How well do first-principles methods describe L21 Cu2MnAl?

C11
- calculated, r²SCAN: 153 GPa
- lab: 135.3 GPa (bcc, 298 K)

Bulk modulus
- calculated, GGA-PBEsol: 144 GPa
- calculated, r²SCAN: 131 GPa
- lab: 109.9 GPa (300 K, from the elastic constants measured by Michelutti et al.)

Density
- calculated, GGA-PBE: 6.65 g/cm³
- calculated, r²SCAN: 6.74 g/cm³
- calculated, GGA-PBEsol: 6.959 g/cm³
- lab: 6.55 g/cm³ (bcc, 298 K)
- lab: 6.6 g/cm³ (β, ordered Heusler, calculated from X-ray structure)

C44
- calculated, r²SCAN: 113 GPa
- lab: 94 GPa (bcc, 298 K)

Lattice constant a
- calculated, GGA-PBE: 5.931 Å
- calculated, rev-vdW-DF2: 5.897 Å
- calculated, GGA-PBEsol: 5.845 Å
- calculated, DFT-LDA: 5.762 Å
- calculated, optB88-vdW: 5.923 Å
- calculated, PBE0: 6.011 Å
- calculated, RPBE: 5.999 Å
- calculated, r2SCAN+rVV10: 5.887 Å
- calculated, r2SCAN0: 5.999 Å
- calculated, HSE: 6.017 Å
- calculated, HSE06+D3: 5.897 Å
- calculated, r2SCAN+D3: 5.868 Å
- calculated, r²SCAN: 5.907 Å
- calculated, revTPSS: 5.854 Å
- lab: 5.949 Å (L21, 298 K)
- lab: 5.95 Å (L21, 298 K)

Shear modulus
- calculated, r²SCAN: 54 GPa
- calculated, GGA-PBEsol: 50 GPa
- lab: 50.9 GPa (300 K, Hill average of the elastic constants measured by Michelutti et al.)